| formula | symmetry | system | theory | remark | result | experiment |
|---|---|---|---|---|---|---|
| P3S2TeY6 | C2/m | - | GGA-PBEsol | - | bulk modulus K 88 GPa | - |
| Mo2CGe | R3m | on the lattice of V2CGe | r2SCAN+SOC | - | density of states within about 0.2 eV of the Fermi energy 0.510 states/eV per atom; average Fermi velocity 5.211 10⁵ m/s | - |
| PbZnS2 | Pmn21 | - | vdW-DF-cx | - | mh* (harmonic average over directions) 0.347 m_e | - |
| anatase (titanium(IV) oxide) | - | uniaxial strain ∥ [001]: +0.8% | HSE | - | average volume per atom 11.4 Å^3/atom | unstrained TiO2 (I41/amd): volume 11.36 Å³/atom (diffraction) |
| Ba2GaTaO6 | Fm-3m | on the lattice of Ba2InTaO6 | r²SCAN | doubtful: two programs disagree under PBEsol | static k value 458.9 | - |
| Ba2PbSrO4 | Cmmm | - | DFT-LDA | doubtful | mh* (harmonic average over directions) 0.893 m_e | - |
| Mg2GeO4 (magnesium orthogermanate) | Fd-3m | uniaxial strain ∥ [001]: -3% | r²SCAN | without LO-TO splitting | ω_max(Γ) 783 cm-1 | unstrained Mg2GeO4 (Fd-3m): highest zone-centre phonon 777 cm⁻¹ (powder, Raman) |
| Br2Cl2MgRb2 | I4/mmm | - | HSE | - | wavenumber of the lowest-lying optical phonon at the Brillouin zone centre (negative if imaginary) 48.35 cm-1 | - |
| LaLiS8Y4 | I-4 | - | MACE-MPA-0 (machine-learned potential) | - | heat of formation -2.00 eV per atom | - |
| Li5PS | P4/mmm | - | PBEsol+D3 | doubtful | mh* (harmonic average over directions) 0.439 m_e | - |
| FeV4W3 | Im-3m | - | GGA-PBEsol | - | heat of formation -0.09 eV per atom | - |
| CdMg2O4Zn | P-4m2 | - | GGA-PBEsol | - | directionally averaged long-wavelength refractive index 2.047 | - |
| Si2TiW | Imm2 | - | PBEsol+DMFT | - | maximum PM-phase persistent d-shell moment 0.071 μ_B; largest instantaneous d-electron local moment 1.613 μ_B; quasiparticle mass enhancement 1.080 | - |
| PbHfO3 | Cm | - | r²SCAN | - | highest Γ-point phonon frequency of the simulation cell 782.0 cm-1 | - |
| Au2GaSnSr | I-4m2 | - | GGA-PBEsol | - | bulk modulus K 73 GPa | - |
| GePdTi | P-62m | uniaxial strain ∥ [11-20]: +0.5% | r²SCAN | without LO-TO splitting | ω_max(Γ) 259 cm-1 | - |
| Mg2STe | R3m | - | B3LYP | - | calculated min. direct gap 2.787 eV | - |
| As2S2Se | R-3m | - | vdW-DF-cx | - | average electron effective mass 0.15 m_e | - |
| B19 MoIr | Pmma | -2% biaxial strain in the (001) plane | HSEsol+SOC | - | average volume per atom 13.9 Å^3/atom | unstrained MoIr (Pmma): volume 14.64 Å³/atom (diffraction) |
| As2GaSb | R-3m | - | HSE | - | calculated band gap 0.00 eV | - |
| CdI2-type silicon(IV) sulfide | - | uniaxial strain ∥ [11-20]: +1% | HSE06+D3 | - | cell length a 3.261 Å; c-axis lattice parameter 5.960 Å; density ρ 2.774 g/cm^3; mean nearest-neighbor separation 2.281 Å; min. S–1NN distance 2.281 Å; first-shell S bond distance (max.) 2.298 Å | unstrained SiS2 (orthorhombic, Ibam): density 2.04 g/cm³ |
| Se3TeTiW | P3m1 | - | DFT-LDA | - | density of states within about 0.4 eV of the Fermi energy 0.437 states/eV per atom | - |
| Ga2HgLaPd | F222 | - | PET-OMat-S (machine-learned potential) | - | average volume per atom 21.5 Å^3/atom | - |
| AgAuCu4 | F-43m | - | GGA-PBEsol | - | bulk modulus K 154 GPa | - |
| GePb5Sn2 | Cmm2 | +1% biaxial strain parallel to (001) | HSE | - | density of states within about 0.2 eV of the Fermi energy 0.147 states/eV per atom; strain energy Es 1.092 meV/atom; average in-plane normal stress (+ tensile, − compressive) 0.477 GPa | - |
| AuRh | P-6m2 | in the unit cell of IrRh | GGA-PBEsol | - | orientation-averaged ρλ product 5.194 10⁻¹⁶ Ω m²; (ρλ)_ab 6.061 10⁻¹⁶ Ω m²; ρλ figure of merit for c-axis transport 4.039 10⁻¹⁶ Ω m² | - |
| RbSnBr3 | R-3c | - | r²SCAN | - | heat of formation -1.42 eV per atom | - |
| BaHfNa2SSe3 | Cm | - | GGA-PBEsol | - | shear sound speed (polycrystalline) 1.568 km s⁻¹; θD^el 175.0 K | - |
| Ir2PdZn3 | P4/mmm | - | HSEsol | - | density of states within about 0.4 eV of the Fermi energy 0.311 states/eV per atom | - |
| LaAlO3 (lanthanum aluminium oxide) | Imma | - | r²SCAN | - | highest Γ-point phonon frequency of the simulation cell 767.2 cm-1 | - |
| HfIr3Sc2 | P2/m | - | AM05 | - | calculated band gap 0.00 eV | - |
| TiNbCN | P4/mmm | - | PET-OMAD-S (machine-learned potential) | - | average volume per atom 10.3 Å^3/atom | - |